crystal & space group & system & experiment & functional & electron work function [eV] \\
\hline
Pt2NiTe3 & C2/m & (100) surface, 8.3 Å film & - & DFT (PBE) & 4.69 \\
Mo$_{5}$As$_{4}$ (110) surface & I4/m & slab thickness = 13.5 Å & - & DFT (PBE) & 4.10 \\
orthorhombic Co$_{2}$P (001) surface & - & slab thickness = 6.5 Å & - & PBE+rVV10L & 4.93 \\
In & Cmce & (001) surface, 7.6 Å film & In (tetragonal, In type, I4/mmm): work function 4.08 eV & DFT (PBE) & 3.91 \\
FeNi$_{2}$Zn (110) surface & Pmmm & slab thickness = 8.1 Å & - & DFT (PBE) & 4.48 \\
NiCoS$_{2}$ (10$\bar{1}$0) surface & P$\bar{3}$m1 & slab thickness = 8.7 Å & - & DFT (PBEsol) & 5.33 \\
ordered Mg$_{0.6}$Zn$_{0.4}$O (100) surface & C2/m & slab thickness = 8.7 Å & - & DFT (PBE) & 5.07 \\
Al & - & (311) film, about 11 Å thick, with Ag for the outermost Al & - & DFT (PBEsol) & 4.34 \\
Fe$_{3}$Co (010) surface & Cmmm & slab thickness = 6.0 Å & - & DFT (PBE) & 4.83 \\
Ni$_{2}$Cu$_{3}$ & - & (001) film, ~13 Å slab cut parallel to {110} of the cubic parent structure, with Pt occupying the outermost Ni sites & - & DFT (PBE) & 5.31 \\
hexagonal FeSe (10$\bar{1}$0) surface & P6$_{3}$/mmc & slab thickness = 6.6 Å & FeSe (P4/nmm): work function 5.05 eV (on the (001) face, by laser photoemission, on a cleaved crystal) & DFT (PBE) & 5.06 \\
Ni3In2Bi2 & C2/m & (001) surface, 15.4 Å film & - & DFT (PBEsol) & 3.97 \\